crystal; space group; system; functional; remark; result
TbSI; Cmcm; -; DFT-PBE; 4f levels left out; theoretical band gap 2.80 eV
CsSrBr3; Pnma; -; DFT-PBE; -; "density 3.61 g/cm³; energy above competing phases -27 meV/atom; cohesive energy 3.34 eV/atom"
La4O4Se3; Amm2; -; a Pourbaix diagram (r²SCAN+rVV10, with tabulated energies of ions and oxides); -; "largest share of its atoms other than O and H that dissolve or leave as gas at pH 7 from −0.7 to 0.7 V 100 %; volume of the solids with oxygen that it turns into where it is least stable at pH 7 from −0.7 to 0.7 V, over its own 0.0; largest driving force to decompose in water at pH 7 from −0.7 to 0.7 V 0.53 eV per atom"
TlYbI3; R-3; -; DFT-r2SCAN; -; theoretical band gap 0.95 eV
ScTi2Co4Sn; I4/mmm; -; DFT-r2SCAN; -; "density 7.22 g/cm³; cohesive energy 4.86 eV/atom; states at Fermi level 0.335 per eV per atom"
RbTaReO6; Imma; -; r²SCAN+rVV10; -; "spin polarisation of a current along its best direction 0.0 %; largest altermagnetic splitting 0.00 eV; mean altermagnetic splitting 0.000 eV"
Cs2LiLuCl6; Fm-3m; -; DFT-r2SCAN; -; energy of formation -2.44 eV/atom
URhPtGaSi; Cmme; -; DFT-r2SCAN; -; "largest atomic moment 2.42 μB; magnetisation 0.00 T; size of the spin polarisation at Fermi level 0.0 %; lead of parallel spins over the best other order -35 meV per magnetic atom"
ThRu2Ge2; I4/mmm; -; DFT-r2SCAN; -; volume 18.2 Å³/atom
TiTa2O6; P42/mnm; -; DFT-r2SCAN; -; energy of formation -3.04 eV/atom
CoB2O3F2; Cmc21; -; r²SCAN+U+rVV10; -; "density 3.59 g/cm³; energy above competing phases 10 meV/atom"
FeBe2H6; P-31m; non-spin-polarized; DFT-r2SCAN; -; energy of formation 0.23 eV/atom